Within HSE06, CdMgZn3O5 [P1] is found to have a cell volume per atom of 12.8 Å³/atom.

Within HISS, rhombohedral Mo<sub>6</sub>Ta [R-3m] is found to have a cell volume per atom of 15.7 Å³/atom.

Within r2SCAN, Nb2Mo2AgCu3 [P4mm] (-0.8% biaxial strain in the (001) plane) is found to have a cell volume per atom of 15.1 Å³/atom.

Within MACE-MPA-0 (machine-learned potential), tetragonal MnMgRb<sub>2</sub>F<sub>6</sub> [P4/mmm] (+1.5% biaxial strain in the (001) plane) (remark: not the ground state) is found to have a cell volume per atom of 15.6 Å³/atom.

MgMn3SSe3 [P3m1] was studied in PET-OMat-S (machine-learned potential), where its cell volume per atom equals 25.4 Å³/atom.

orthorhombic Ga<sub>5</sub>Ni<sub>2</sub>Ba [Immm] was studied in r2SCAN, where its cell volume per atom equals 18.2 Å³/atom.

tetragonal Ni<sub>2</sub>FeV [P4/mmm] (+1% biaxial strain in the (001) plane) was studied in PBEsol (remark: doubtful), where its cell volume per atom equals 11.0 Å³/atom.

Within r2SCAN, tetragonal Ta<sub>5</sub>HfSi<sub>4</sub> [P4/m] is found to have a cell volume per atom of 15.9 Å³/atom.

orthorhombic ThTeF<sub>2</sub> [Pmmn] was studied in SevenNet-l3i5 (machine-learned potential) (remark: doubtful: it relaxed to a cell whose proportions differ from the given one's by over 8%), where its cell volume per atom equals 19.8 Å³/atom.

MgZnS2 [Pm] was studied in HSE06, where its cell volume per atom equals 21.3 Å³/atom.

tetragonal Nb<sub>2</sub>AuCuAg<sub>4</sub>Te<sub>8</sub> [I-4m2] (at 4.5 GPa) was studied in HSE06, where its cell volume per atom equals 27.7 Å³/atom.

Within PET-OMAD-S (machine-learned potential), monoclinic SnReTeS<sub>2</sub>Se [Cm] (+3% biaxial strain in the (010) plane) is found to have a cell volume per atom of 24.8 Å³/atom.

monoclinic BiAc<sub>2</sub>Li<sub>4</sub>Na<sub>2</sub>Sb<sub>3</sub> [Cm] was studied in HSE06, where its cell volume per atom equals 26.1 Å³/atom.

tetragonal GeSi<sub>3</sub> [P-4m2] was studied in MACE-MPA-0 (machine-learned potential), where its cell volume per atom equals 21.1 Å³/atom.

rhombohedral GeBr<sub>3</sub> [R-3] was studied in rev-vdW-DF2, where its cell volume per atom equals 35.0 Å³/atom.

monoclinic Mg<sub>5</sub>CaSe<sub>6</sub> [C2/m] (+1.6% biaxial strain in the (100) plane) was studied in WC, where its cell volume per atom equals 21.9 Å³/atom.

Within r2SCAN, HgO [R3m] is found to have a cell volume per atom of 17.6 Å³/atom. Measurements on HgO (Imm2) find a volume of 16.13 Å³/atom (diffraction).

Mn2Co4SiGe [P4/mmm] (+1% biaxial strain in the (001) plane) was studied in r2SCAN, where its cell volume per atom equals 11.3 Å³/atom.

Within LDA, tetragonal SnAg<sub>4</sub>Sc<sub>5</sub> [P4/mmm] is found to have a cell volume per atom of 19.2 Å³/atom.

GdLi2Au3 [P4/mmm] was studied in PBEsol+U, where its cell volume per atom equals 17.5 Å³/atom.

Within PBEsol, orthorhombic Zn<sub>3</sub>Pb<sub>2</sub>MgTe<sub>6</sub> [Pmm2] is found to have a cell volume per atom of 34.1 Å³/atom.

tetragonal B<sub>2</sub>PAs [I-42d] (+0.8% uniaxial strain along [001]) was studied in r2SCAN+rVV10, where its cell volume per atom equals 12.6 Å³/atom.

Within PBEsol, hexagonal BiCuO<sub>2</sub> [P6<sub>3</sub>/mmc] is found to have a cell volume per atom of 17.1 Å³/atom.

cubic Ag<sub>15</sub>P<sub>4</sub>S<sub>16</sub>Cl<sub>3</sub> [I-43d] (-1.5% biaxial strain in the (110) plane) was studied in r2SCAN (remark: doubtful: the cells may differ in a second way, such as a distortion that only some of them made, so their differences needn't come from the stated change), where its cell volume per atom equals 21.6 Å³/atom. Measurements on unstrained Ag15P4S16Cl3 (I-43d) find a volume of 21.49 Å³/atom (diffraction).